| Crystal | Space group | Case | Functional | Remark | Result | measured |
|---|---|---|---|---|---|---|
| CuLaSi | P6_3/mmc, #194 | As at the Si position (As_Si), 1 of 8 replaced | DFT (PBEsol) | - | lattice parameter a 4.197 Å; c 8.153 Å; mean distance between the dopant and its 3 nearest neighbours 2.493 Å; per-atom volume change ΔV/V0 0.025 % | - |
| BiSbSeTe2 | Cm, #8 | - | PBE+D3(BJ) | - | lattice parameter a 7.357 Å; lattice parameter b 4.246 Å; c 19.79 Å | - |
| Cl3Zr | P6_3/mcm, #193 | with +1.6% equibiaxial strain applied parallel to (0001) | rev-vdW-DF2 | - | lattice parameter a 6.468 Å; c 6.021 Å | unstrained Cl3Zr (P63/mcm): a = 6.383, c = 6.139 Å |
| HgTe4Zn3 | Amm2, #38 | - | DFT (PBEsol) | - | lattice parameter a 4.369 Å; lattice parameter b 8.742 Å; c 12.37 Å | - |
| Ga2SeTe | P-6m2, #187 | Sb at the Te position (Sb_Te), 1 of 8 replaced | PBE+D3(BJ) | - | lattice parameter a 3.931 Å; c 16.23 Å; mean distance between the dopant and its 3 nearest neighbours 2.620 Å; per-atom volume change ΔV/V0 -1.028 % | - |
| ScIn2GaN4 | P3m1 | - | DFT (PBEsol) | - | lattice parameter a 3.445 Å; c 11.01 Å | - |
| AlBNSb | P-6m2, #187 | - | PBE+D3(BJ) | - | lattice parameter a 3.468 Å; volumetric mass density 4.511 g cm⁻³; nearest-neighbor distance averaged over all atoms 2.002 Å; mean bond length at the Sb site for 3-fold coordination 2.002 Å | - |
| Al3Ni | R-3m, #166 | Cd at the Al position (Cd_Al) (3-fold site), 8.33% Cd substitution | DFT (PBE) | - | lattice parameter a 2.876 Å; c 25.12 Å; mean distance between the dopant and its 3 nearest neighbours 2.666 Å; per-atom volume change ΔV/V0 2.924 % | - |
| AlCuNi | P3m1, #156 | - | DFT (PBE) | - | lattice parameter a 2.685 Å; c 6.040 Å | - |
| GaSb | P3m1 | Si substituting for Ga, 1 in 18 | DFT (r2SCAN) | - | lattice parameter a 4.346 Å; c 7.102 Å; mean distance between the dopant and its 4 nearest neighbours 2.638 Å; per-atom volume change ΔV/V0 0.697 % | - |
| ZrSnSe4 | - | sheet | DFT (PBEsol) | - | lattice parameter a 3.746 Å; lattice parameter b 6.646 Å; nearest-neighbor distance averaged over all atoms 2.683 Å; thickness between the outermost atoms 3.187 Å; mean bond length at the Se site for 3-fold coordination 2.705 Å | - |
| Mg2O4Zr | I-42d, #122 | - | DFT (r2SCAN) | - | lattice parameter a 7.267 Å; c 7.182 Å | - |
| Cd5MgS3Se3 | P3m1, #156 | - | DFT (PBE) | - | lattice parameter a 4.270 Å; c 20.87 Å | - |
| orthorhombic TiNiSi | Pnma | - | DFT (PBEsol) | - | lattice parameter a 6.092 Å; lattice parameter b 3.627 Å; c 6.952 Å | a = 6.139 Å (powder, Guinier X-ray diffraction, on the paper's own axes) |
| GeHfO4 | Cmmm, #65 | - | DFT-LDA | - | lattice parameter a 6.454 Å; lattice parameter b 6.576 Å; c 3.023 Å; volumetric mass density 8.157 g cm⁻³; nearest-neighbor distance averaged over all atoms 1.922 Å; minimum distance between any two atoms 1.874 Å | - |
| BiSbTe3 | Immm | As substituting for Te (next to 4 Bi and 2 Sb), 8.33% As | DFT (PBE) | - | lattice parameter a 4.428 Å; lattice parameter b 6.338 Å; c 23.38 Å; mean distance between the dopant and its 6 nearest neighbours 3.099 Å; per-atom volume change ΔV/V0 -1.092 % | - |
| O2SeSrTi | P4mm, #99 | - | DFT (PBEsol) | - | lattice parameter a 3.825 Å; c 5.874 Å | - |
| TiNbRu4Al2 | P4/mmm | - | DFT (PBE) | - | lattice parameter a 4.338 Å; c 6.133 Å; volumetric mass density 8.618 g cm⁻³; nearest-neighbor distance averaged over all atoms 2.652 Å; mean bond length at the Nb site for 8-fold coordination 2.664 Å | - |
| KO₄Br | I4₁/a | Rb incorporated on the K sublattice, substituted fraction x = 1/4 | DFT (PBEsol) | - | lattice parameter a 5.557 Å; c 13.14 Å; mean distance between the dopant and its 8 nearest neighbours 2.903 Å; per-atom volume change ΔV/V0 2.623 % | - |
| CdO4Zn3 | P1, #1 | - | DFT (PBE) | - | lattice parameter a 6.402 Å; lattice parameter b 6.704 Å; c 10.47 Å | - |
| ZrTaN2 | P-6m2 | Ti substituting for Zr, 1 in 9 | DFT (PBEsol) | - | lattice parameter a 3.028 Å; c 5.507 Å; mean distance between the dopant and its 6 nearest neighbours 2.226 Å; per-atom volume change ΔV/V0 -1.049 % | - |
| AlAsInP | Pm, #6 | - | DFT (PBEsol) | - | lattice parameter a 7.074 Å; lattice parameter b 4.083 Å; c 7.075 Å; volumetric mass density 4.268 g cm⁻³; nearest-neighbor distance averaged over all atoms 2.441 Å; angle between the a and c axes of the conventional cell 109.4 ° | - |
| AlGaLi2O4 | C2/m, #12 | Cd at the Ga position (Cd_Ga), 1 of 4 replaced | DFT (PBEsol) | - | lattice parameter a 9.738 Å; lattice parameter b 2.889 Å; c 5.045 Å; mean distance between the dopant and its 6 nearest neighbours 2.167 Å; per-atom volume change ΔV/V0 3.256 % | - |
| beta-brass (CuZn) | Pm-3m | - | DFT (r2SCAN) | - | lattice parameter a 2.923 Å | a = 2.945 Å (CsCl type) |
| In2O3 | Pbca | - | DFT (PBE) | - | lattice parameter a 5.584 Å; lattice parameter b 5.775 Å; c 16.15 Å | - |
| Al4AsP2Sb | P-42m, #111 | Ge at the P position (Ge_P), 1 of 8 replaced | DFT (PBE) | - | lattice parameter a 5.759 Å; c 5.760 Å; mean distance between the dopant and its 4 nearest neighbours 2.494 Å; per-atom volume change ΔV/V0 0.955 % | - |
| Ge3SSe3Sn | Pm, #6 | - | r2SCAN+rVV10 | - | lattice parameter a 4.549 Å; lattice parameter b 3.835 Å; c 10.95 Å | - |
| Pt5S3Se7 | P3m1, #156 | Bi at the Se position (Bi_Se) (site 6 of 7), 1 of 21 replaced | rev-vdW-DF2 | - | lattice parameter a 3.735 Å; mean distance between the dopant and its 3 nearest neighbours 2.730 Å; per-atom volume change ΔV/V0 0.715 % | - |
| GeSi3W2 | Fdd2, #43 | - | DFT-LDA | - | lattice parameter a 6.434 Å; lattice parameter b 6.439 Å; c 15.75 Å | - |
| trigonal Se | P3221 | - | r2SCAN+D3(BJ) | doubtful | lattice parameter a 4.317 Å | a = 4.364, c = 4.959 Å (trigonal (A8)) |
| Hg5Se2Te3 | Imm2, #44 | - | DFT (PBE) | - | lattice parameter a 4.607 Å; lattice parameter b 23.01 Å; c 6.480 Å; volumetric mass density 7.463 g cm⁻³; nearest-neighbor distance averaged over all atoms 2.764 Å; minimum distance between any two atoms 2.703 Å | - |
| HfPtS2Te2 | Pm, #6 | Cl at the S position (Cl_S) (next to 1 Hf and 2 Pt), 1 of 8 replaced | rev-vdW-DF2 | - | lattice parameter a 6.175 Å; lattice parameter b 3.753 Å; c 6.351 Å; mean distance between the dopant and its 3 nearest neighbours 2.818 Å; per-atom volume change ΔV/V0 2.168 % | - |